Q: What does HSE06 hybrid DFT give for VPd₂ in Immm?
A: The calculated bandgap energy is 0.00 eV.

Q: What does r²SCANh give for β-cristobalite-type germanium oxide in I4̄2d?
A: The calculated bandgap energy is 5.51 eV.
In experiments on GeO2 (rutile, P42/mnm), the band gap is 4.6 eV (single crystal, spectroscopic ellipsometry).